First-principles data

NbMoS3Se (space group #6), two-dimensional structure, 1 layer / rVV10 / cleavage energy 0.50 J/m²
(101)-oriented CoIn2 surface (space group #140), 8.4 Å film / r2SCAN / N(E) within ~0.2 eV of EF 0.810 states/eV per atom
Y2PTe (space group #194) / PBEsol / E_f -1.65 eV per atom
(11-20)-oriented SnTe surface (space group #194), 10.8 Å film / PBEsol / electron work function 4.16 eV [experiment: SnTe (cubic, Fm-3m): work function 5.4 eV (298 K)]
TlCdBr3 (space group #62) / PET-OMAD-S (machine-learned potential) / volume per atom 29.1 Å3/atom [experiment: volume 29.86 Å³/atom (diffraction)]
ScZr2Fe (space group Pnma) / PBEsol / volume per atom 19.4 Å3/atom
Ba2SrIn2As3P (space group #8) / MACE-MPA-0+D3(BJ) (machine-learned potential) / S-wave velocity of the polycrystalline material 2.004 km s⁻¹ / Debye characteristic temperature from elastic data 216.2 K
(110)-oriented Li2PtAl surface (space group #216), 6.4 Å film / r²SCAN+SOC / surface energy 1.15 J/m²
Zr2MoGe6 (space group #21), V_Mo^0 center, 36-atom cell, from the pure elements / r2SCAN / formation energy 2.54 eV
AgCu3Al3 (space group #160) / PBEsol / lowest q = 0 optical phonon frequency ν_opt (minus sign if imaginary) 53.56 cm^-1
Tl2HSBr, (100)-cut slab, about 12 Å thick (on the ordered crystal's own axes), with Cs for the outermost Tl / r2SCAN / ionization energy 4.32 eV
Na4Al2Sc2Te5Se3 (space group #8) / vdW-DF2 (remark: doubtful: it includes the strain energy of another functional's geometry) / energy of mixing ΔE_mix (reference states: Na2AlScTe4 and Na2AlScSe4, both in space group P2/m) 19.18 meV atom⁻¹
Ba2Sr4Bi3O2 (space group #139) / PBEsol / N(E) within ~0.4 eV of EF 0.575 states/eV per atom / VRH shear modulus G 16.80 GPa / modulus of elasticity (Hill average) 43.74 GPa / C11 55.56 GPa / C12 35.57 GPa / C13 22.88 GPa
(100)-oriented SmRh2Ge2 surface (space group #139), 4.1 Å film / PBEsol / N(E) within ~0.2 eV of EF 2.279 states/eV per atom / DOS spin polarization near EF 77.45 % / largest atomic spin magnetic moment 5.612 Bohr magnetons
LaS2 (space group Pnma), (100) surface, 4.0 Å film / r²SCAN+D3(BJ)-ATM / surface energy 0.59 J/m²
(100)-oriented BiVO4 surface (space group #5), 6.3 Å film / r2SCAN / average distance from each atom to its closest neighbor 1.763 Å / film thickness (nucleus to nucleus) 5.756 Å / smallest interatomic separation 1.603 Å
Mn2Ge (space group #139) / PBEsol / N(E) within ~0.4 eV of EF 0.994 states/eV per atom / DOS spin polarization near EF 17.75 % / largest atomic spin magnetic moment 2.314 Bohr magnetons
(010)-oriented BaCaFeN2 surface (space group #12), 4.9 Å film / r2SCAN (remark: not the ground state) / electron work function 2.60 eV
ZrPd2Al5 (space group I4/mmm), (100) surface, 8.2 Å film / HSE06 / N(E) within ~0.2 eV of EF 0.339 states/eV per atom
TiO2, (001)-cut slab, about 7 Å thick, with Ta for the outermost Ti / r2SCAN / ionization energy 3.59 eV
(110)-oriented AuSnInSe3 surface (space group #63), 11.5 Å film / GAM (remark: doubtful: it includes the strain energy of another functional's geometry) / surface energy 0.12 J/m²
NaGaCl4 (space group #19) / HSE06 / calculated width of the largest electronic gap close to EF 5.929 eV / calculated gap between the highest occupied and lowest unoccupied levels 5.929 eV
CsKS (space group P4/nmm), (100) surface, 10.1 Å film / HSE06 / electron affinity 0.94 eV
Mg3Cu8In (space group Cm), neutral Cu-on-Mg antisite (next to 12 Cu, 1 In and 3 Mg), 36-atom cell, from the pure elements / r2SCAN (remark: doubtful: it includes the strain energy of another functional's geometry) / formation energy 0.89 eV
MgY3N (space group #221), V_N^0 center, 40-atom cell / PBEsol / N(E) within ~0.4 eV of EF 0.932 states/eV per atom
LaMn2Rh3 (space group #191), La_Mn^0 center, 36-atom cell / r2SCAN / mean radial shift ⟨Δr⟩ of the defect's first neighbours (negative if inward) 0.088 Å / displacement d_max of the most displaced host atom 0.122 Å
CaMgAu2, (10-10)-cut slab, about 9 Å thick (on the ordered crystal's own axes), with Pd for the outermost Au / HSEsol / calculated band gap 0.00 eV
(100)-oriented HPN2 surface (space group #19), 7.0 Å film / WC (remark: doubtful: it includes the strain energy of another functional's geometry) / surface energy 1.94 J/m²
MgHf3N (space group #63) / HSE06 (remark: doubtful: it includes the strain energy of another functional's geometry) / E_f -0.70 eV per atom
La6IrTe2 (space group #157), P_Te center, 1 in 6 / r2SCAN / a 8.763 Å / unit-cell parameter c 4.097 Å / mean distance between the dopant and its 9 nearest neighbours 3.248 Å / volumetric strain based on volume per atom -2.011 %
Ti3MoIr2 (space group Cmmm), (100) surface, 6.5 Å film / PBEsol / surface energy 2.68 J/m²
Mg3Pd2AuGa3 (space group #189), V_Ga^0 center, 27-atom cell / PBEsol / N(E) within ~0.4 eV of EF 0.347 states/eV per atom